DFT results

r2SCAN+U run on Fe2O(PO4) (C2/c) finished: mean atomic volume = 11.2 Å^3/atom [lab value: volume 11.10 Å³/atom (diffraction)]
r²SCAN run on Ba2AgRuO6 (Pmc21) finished: mean atomic volume = 14.2 Å^3/atom
r²SCAN run on Ra2CeOsO6 (Fm-3m) finished: mean atomic volume = 15.6 Å^3/atom
r²SCAN run on Y2RhSe (R-3m) finished: mean atomic volume = 23.8 Å^3/atom
r2SCAN+rVV10 run on Ga2SbP (I-42d) finished: mean atomic volume = 23.9 Å^3/atom
r²SCAN run on Ca12Ga8Al3Si12AsN36 (P1) finished: mean atomic volume = 12.0 Å^3/atom
r²SCAN run on KNaP2 (P212121) finished: mean atomic volume = 25.2 Å^3/atom
r²SCAN run on Ag3Sb (P63/mmc) finished: mean atomic volume = 19.4 Å^3/atom [lab value: Ag3Sb (Pmm2): volume 18.69 Å³/atom (diffraction)]